As2 O3 in P31c, No. 159, pressurized to 2.5 GPa by HISS → theoretical smallest direct gap 4.514 eV [measured: As2 O3 (monoclinic, P21/c) at ambient pressure: band gap = 4.0 eV]
Bi4Sb2Se3 in P-3m1, on the lattice of Bi4As2Se3 by HSE06+D3 → theoretical smallest direct gap 0.817 eV
SrZnO2 in R-3m, at 3 GPa by DD-RSH-CAM → theoretical smallest direct gap 6.209 eV [measured: SrZnO2 (Pnma): band gap = 3.95 eV (nanostructure, optical absorption edge)]
S4 Se2 Sn3 in C2/m, No. 12 by HSE06+D3(BJ) → theoretical smallest direct gap 1.837 eV
Ca1 Ge1 Sr1 in F-43m, No. 216, fixed SrCaSi cell by DFT (PBEsol) → theoretical smallest direct gap 0.364 eV
Ba2 O6 S1 Sr1 in Fm-3m, No. 225 by HSE06 hybrid DFT → theoretical smallest direct gap 5.409 eV
Hf1 Pt3 S8 in P-3m1, No. 164, (0001) plane strained biaxially by -3% by HISS+SOC → theoretical smallest direct gap 2.391 eV
F6 Fr3 Sc1 in I4/m, No. 87 by r2SCAN+D3(BJ) → theoretical smallest direct gap 6.740 eV
Fr2NaTlF6 in Fm-3m by HSE06 hybrid DFT → theoretical smallest direct gap 5.560 eV
Ag1 Cs2 I1 in R3m, No. 160 by B3PW91 → theoretical smallest direct gap 2.864 eV
AlB2N3 in I-4m2, at 6 GPa by PBE0-1/3 → theoretical smallest direct gap 6.521 eV
F6 Pb1 Pd1 in R-3, No. 148 by HSE06 hybrid DFT (remark: doubtful: it relaxed to a cell whose proportions differ from the given one's by over 8%) → theoretical smallest direct gap 3.654 eV, hole mass (harmonic mean over directions) 1.083 m_e, shear modulus (Hill average) 9.86 GPa, Young's modulus (Hill average) 19.27 GPa, elastic constant C11 17.70 GPa, elastic constant C12 -8.17 GPa